Electron-phonon coupling: theory against experiment

LaPdSi3 (I4mm): calculated: linear response in PBEsol 0.39; linear response in r2SCAN 0.41 | lab: 0.51 (polycrystal, by McMillan's formula, from Tc and Debye temperature)
pyrite-type CuTe2: calculated: PBEsol + spin-orbit coupling 0.49; linear response in PBEsol 0.54; DFT-r2SCAN 0.61 | lab: 0.5 (by McMillan's formula, from Tc and the Debye temperature)
Cu (Fm-3m): calculated: DFT-r2SCAN 0.125; DFT-PBEsol 0.118; linear response in r2SCAN 0.13 | lab: 0.08 (femtosecond pump-probe reflectivity); 0.13 (tunnelling)
C14 Be2W (P63/mmc): calculated: DFT-r2SCAN 0.605; DFT-PBEsol 0.532 | lab: 0.44 (polycrystal, by McMillan's formula, McMillan formula with Tc = 1.05 K)
CrSi2-type NbGe2: calculated: linear response in r2SCAN 0.7; DFT-r2SCAN 0.7; linear response in PBEsol 0.6 | lab: 0.51 (by McMillan's formula from the critical temperature, from the heat capacity, on a single crystal)
CaSb2 (P21/m): calculated: PBEsol + spin-orbit coupling 0.45; DFT-r2SCAN 0.57; linear response in PBEsol 0.51 | lab: 0.458 (monoclinic, single crystal, by McMillan's formula, specific heat and Tc)
HfIrSi (Pnma): calculated: linear response in r2SCAN 0.86; linear response in PBEsol 0.7 | lab: 0.5685 (orthorhombic Co2Si-type, ceramic, by McMillan's formula, McMillan relation with measured Tc and Debye temperature)
La3Pd4Si4 (Immm): calculated: DFT-r2SCAN 0.73 | lab: 0.52 (polycrystal, by McMillan's formula, McMillan formula with mu* = 0.13)
RuB2 (Pmmn): calculated: linear response in r2SCAN 0.39; DFT-r2SCAN 0.39; DFT-PBEsol 0.396 | lab: 0.37 (polycrystal, by McMillan's formula, McMillan formula); 0.45 (polycrystal, by McMillan's formula, McMillan formula)
kotulskite (PdTe) (P63/mmc): calculated: DFT-PBEsol 0.641; DFT-r2SCAN 0.745; PBEsol + spin-orbit coupling 0.71 | lab: 0.7 (polycrystal, by McMillan's formula, McMillan formula from Tc and a Debye temperature of 200 K)
LuNi2B2C (I4/mmm): calculated: linear response in PBEsol 0.82; DFT-PBEsol 0.908; DFT-r2SCAN 1.15 | lab: 1.14 (single crystal, by McMillan's formula, from Tc and the Debye temperature)
LiIrGa2 (Fm-3m): calculated: DFT-PBEsol 0.813; DFT-r2SCAN 0.893; linear response in PBEsol 0.8 | lab: 0.57 (polycrystal, by McMillan's formula, inverted McMillan formula from Tc and the Debye temperature)
auricupride (Cu3Au): calculated: linear response in PBEsol 0.14 | lab: 0.13 (ordered, 4.2 K, ordered (annealed) alloy, point-contact lambda derived from spectra, point-contact spectroscopy)
hcp Cd: calculated: DFT-r2SCAN 0.665; DFT-PBEsol 0.432 | lab: 0.38 (by McMillan's formula, inverted McMillan formula from Tc and the Debye temperature)
A15 Mo3Ge (Pm-3n): calculated: DFT-r2SCAN 0.47; DFT-PBEsol 0.458; linear response in r2SCAN 0.47 | lab: 0.46 (A15, by McMillan's formula, disordered sample, residual resistivity about 45 uohm cm, mu*=0.1)
HfRhGe (P-62m): calculated: linear response in r2SCAN 0.72 | lab: 0.49 (single crystal, by McMillan's formula, McMillan formula from measured Tc and Debye temperature)